Simulation summary

Q: What does DFT-HSE06 give for a free-standing 2D crystal of GeSSe?
A: The theoretical electronic band gap is 0.66 eV.

Q: What does DFT (LDA) give for orthorhombic ordered W₀.₅Mo₀.₅Se₂ (space group Pmma, orthorhombic)?
A: The theoretical electronic band gap is 0.71 eV.
As measured, W0.5Mo0.5Se2 (monolayer, P63/mmc) has an optical gap of 1.65 eV (monolayer, 12 K, photoluminescence).